tetragonal Sc₂Pd₄SnGe [P4/mmm, tetragonal] by DFT (PBEsol) → formation enthalpy -0.86 eV per atom
rhombohedral LiPt₂Ag₂ [R-3m, rhombohedral] by rev-vdW-DF2 → formation enthalpy -0.25 eV per atom
β-CoAl by DFT (r2SCAN) → formation enthalpy -0.54 eV per atom [experimental value: formation enthalpy = -26.4 kcal/mol, or -0.572 eV/atom (CsCl type)]
rhombohedral Sr₃(AsO₄)₂ [R-3m, rhombohedral] by DFT (r2SCAN) → formation enthalpy -2.52 eV per atom [experimental value: formation enthalpy = -3317.1 kJ/mol (298 K)]
cubic Y₂Ir₃Cu [P4₃32, cubic] by DFT (r2SCAN) → formation enthalpy -0.78 eV per atom
Ba3Fe3NbSi2O14 [P321] by r2SCAN+U → formation enthalpy -2.79 eV per atom
monoclinic V₆C₅ [C2/m, monoclinic] by DFT (r2SCAN) → formation enthalpy -0.66 eV per atom
orthorhombic PaAuGe [Pnma, orthorhombic] by DFT (r2SCAN) → formation enthalpy -0.45 eV per atom
trigonal Ni₂Cr₂Ge₂O₉ [P-3c1, trigonal] by r2SCAN+U → formation enthalpy -1.86 eV per atom
Tl2GaAlTe4 [I-42m] by r2SCAN+rVV10 → formation enthalpy -0.49 eV per atom
orthorhombic BeTiCl₄ [Cmcm, orthorhombic] by r2SCAN+U+rVV10 → formation enthalpy -1.72 eV per atom
orthorhombic NdZrCrB₆ [Pbam, orthorhombic] by DFT (r2SCAN) → formation enthalpy -0.73 eV per atom
orthorhombic HfPo₂Te₃ [Cmcm, orthorhombic] by rev-vdW-DF2 → formation enthalpy -0.38 eV per atom
MoZnAs2 [R3m] by hybrid DFT (HSE06) → formation enthalpy -0.13 eV per atom
BaCa2MgCd5AsP5 [Cm] by DFT (r2SCAN) → formation enthalpy -0.79 eV per atom
tetragonal FePtAl₂ [P4/mmm, tetragonal] by DFT (r2SCAN) → formation enthalpy -0.66 eV per atom
orthorhombic TiW₃ [Immm, orthorhombic] by DFT (r2SCAN) → formation enthalpy -0.06 eV per atom
Li2S [P63/mmc] by HSE06+D3 → formation enthalpy -1.38 eV per atom [experimental value: Li2S (Fm-3m): formation enthalpy = -441.4 kJ/mol (298 K)]
orthorhombic Ga₂GeO₅ [Pbcm, orthorhombic] by DFT (r2SCAN) → formation enthalpy -1.96 eV per atom
monoclinic SnP₂S₆ [Cc, monoclinic] by r2SCAN+rVV10 → formation enthalpy -0.27 eV per atom
orthorhombic HgAl₃BiSb₂Te [Pmm2, orthorhombic] by r2SCANh → formation enthalpy -0.21 eV per atom
tetragonal CaCoGe [P4/nmm, tetragonal] by DFT (r2SCAN) → formation enthalpy -0.43 eV per atom
orthorhombic AgMg₂AlTe₄ [Pmn2₁, orthorhombic] by HSE06+D3 → formation enthalpy -0.67 eV per atom
monoclinic NaFePtO₄ [P2/m, monoclinic] by r2SCAN+U → formation enthalpy -1.37 eV per atom
tetragonal Rb₇Na₆Cu₃₀Au₁₄ [P4/mmm, tetragonal] by DFT (r2SCAN) → formation enthalpy -0.10 eV per atom
trigonal Bi₂PdGeSb₂O₁₂ [P312, trigonal] by r2SCAN+rVV10 → formation enthalpy -1.45 eV per atom
monoclinic ScCr₂Nb₃O₁₂ [P2/c, monoclinic] by DFT (r2SCAN) → formation enthalpy -2.93 eV per atom
tetragonal TiTaRu₄AlSi [P4/mmm, tetragonal] by hybrid DFT (HSE06) → formation enthalpy -1.08 eV per atom
B3 BeS by hybrid DFT (HSE06) → formation enthalpy -1.20 eV per atom [experimental value: formation enthalpy = -56.1 kcal/mol (298 K)]
tetragonal Mg₄Te₃I₂ [I-4m2, tetragonal] by r2SCAN+rVV10 → formation enthalpy -1.06 eV per atom
orthorhombic CuCdMnPtO₆ [Pmmm, orthorhombic] by r2SCAN+rVV10 → formation enthalpy -1.28 eV per atom
orthorhombic Cu₃ScO₆ [Cmmm, orthorhombic] by r2SCAN+U → formation enthalpy -1.35 eV per atom